- Au3F8 (space group P2_1/c), (100) surface: r²SCAN+D4 surface formation energy 0.19 J m-2
- YSc3O6 (space group P2_1/m), chromium incorporated on the scandium sublattice: the study of a defect (r²SCAN, against HSE06's band edges) ΔHf of the defect at EF = E_VBM + Eg/2 in its most favorable growth limit 0.25 eV
- HfTa2B4 (space group Immm), (110) surface: r2SCAN meta-GGA surface formation energy 3.26 J m-2
- Na2ZnSe2 (space group Ibam): HSE06 hybrid DFT calculated lowest direct bandgap 2.81 eV, calculated band gap in the presence of spin-orbit coupling 2.69 eV, density 3.73 g/cm³, energy above the convex hull of competing phases 6 meV per atom; vs experiment: band gap 2.9 eV (powder, diffuse reflectance)
- RhCd8In15Ge8As32 (space group P1), (11-1) surface: r²SCAN+rVV10 surface formation energy 0.70 J m-2
- TaW4 (space group I4/m): RPBE Ead of H using RPBE -0.74 eV, RPBE-calculated ΔE_ads(H) − ΔE_ads(OH) 0.30 eV
- RbAsH2 (space group Pmmn): HSE06 hybrid DFT calculated lowest direct bandgap 2.49 eV
- Ba4Ag4Si2Te9 (space group Pbam): r2SCAN meta-GGA bulk modulus B0 36 GPa
- HfMoTc (space group Imma), (112) surface: r2SCAN meta-GGA surface formation energy 2.84 J m-2
- Ni3GaGe2 (space group P6/mmm): r2SCAN meta-GGA density 7.83 g/cm³, energy above the convex hull of competing phases 3 meV per atom, cohesion energy 4.39 eV/atom, N(EF) 0.35 per eV per atom
- USn3 (space group Pm-3m), (111) surface: RPBE Ead of H using RPBE 0.46 eV, energy of adsorption of OH (GGA-RPBE) -1.27 eV, RPBE-calculated ΔE_ads(H) − ΔE_ads(OH) 1.72 eV
- strontium pyrotantalate (space group Fd-3m): r2SCAN meta-GGA shear modulus 105 GPa, Young's modulus E 260 GPa